## Mo4Al2CN in P-31m
v2-sregTM results
calculated band-gap energy: 0.00 eV

## RbScHf2O6 in P4/mmm, fixed RbAlHf2O6 cell
PBEsol results
frequency of the lowest Γ-point optical mode (negative values denote imaginary frequencies): -190.6 cm⁻¹
average ε∞: 4.580
zero-frequency electronic refractive index (directional average): 2.140

## ZnV2O4 in R3m, ferromagnetic order
PBEsol results
average volume per atom: 10.4 Å3/atom
measured: ZnV2O4 (Fd-3m): volume 10.62 Å³/atom (diffraction)

## Ti6Si2BC in C2/m
r2SCAN results
average volume per atom: 13.9 Å3/atom